| Crystal | Symmetry | System | experiment | Method | Remark | Volume per atom [Å^3/atom] |
|---|---|---|---|---|---|---|
| C26H17F2NO4 | P-1, no. 2 | at 4 GPa | C26H17F2NO4 (P-1) at ambient pressure: volume = 10.11 Å³/atom (173 K, diffraction) | r²SCAN+D3(BJ) | - | 8 |
| NbTi5 | P6/mmm, no. 191 | - | - | r2SCAN meta-GGA | - | 17 |
| stannite-type CoCu2GeSe4 | - | - | - | r2SCAN meta-GGA | not the ground state | 21 |
| AgBaBiSr | F-43m, no. 216 | - | - | DFT-LDA | - | 32 |
| Ba2MnO6V | Fm-3m, no. 225 | at 10 GPa | - | PET-OMat-S (machine-learned potential) | - | 12 |
| carbon dioxide | Cmce, no. 64 | - | CO2 (Pa-3): volume = 14.82 Å³/atom (150 K, diffraction) | optB88-vdW | - | 14 |
| beta-oxygen | R-3m, no. 166 | - | - | rev-vdW-DF2 | doubtful: the pseudopotential, basis or grid may have caused an error | 18 |
| Hf4MoSi3 | I4/mcm, no. 140 | +0.8% biaxial strain parallel to (110) | - | r2SCAN meta-GGA | - | 17 |
| Cd2MgSn2Te5 | R-3m, no. 166 | - | - | mBEEF | - | 29 |
| C2Mo2N3Zr3 | R3m, no. 160 | at 5 GPa | - | CHGNet 0.3.0 (machine-learned potential) | - | 12 |
| C6H4S4 | P21/c, no. 14 | at 1.5 GPa | C6H4S4 (P21/c) at ambient pressure: volume = 13.96 Å³/atom (150 K, diffraction) | rVV10 | - | 13 |
| Fe4RuTi5 | P4/mmm, no. 123 | uniaxially strained by +2.4% along [110] | - | DFT (PBEsol) | - | 13 |